First-principles data

| Formula | Symmetry | Case | Theory | Volume [A^3/atom] | expt. |
|---|---|---|---|---|---|
| monoclinic Ta₅NbN₆ | Cm | - | PBEsol | 11.2 | - |
| rhombohedral IrAgCd₄Al₂ | R3m | - | PBE | 20.5 | - |
| hexagonal Sc₂AlP₃ | P-6m2 | at 2.5 GPa | PBEsol | 17.4 | - |
| TaWMo2S8 | Imm2 | +1.2% biaxial strain in the (010) plane | r²SCAN+D3(BJ) | 18.6 | - |
| tetragonal WS₃ | P4/ncc | - | PBE+D3(BJ) | 23.4 | - |
| rock-salt KCl | Fm-3m | - | PBE | 32.5 | volume = 31.08 Å³/atom (298 K, diffraction) |
| hexagonal TaMoN₂ | P-6m2 | - | RPBE | 10.6 | - |
| monoclinic Sc₂GaAlO₆ | Cm | - | PBEsol | 11.0 | - |
| TiVO4 | P21/m | -2% uniaxial strain along [010] | PBEsol | 15.7 | - |
| orthorhombic Li₃FeN₂ | Ibam | +1.2% uniaxial strain along [010] | PBEsol | 8.7 | - |
| Ru2N | I41/amd | - | PBEsol | 11.1 | - |
| Hg2AsCl | P3m1 | - | PBE | 32.4 | - |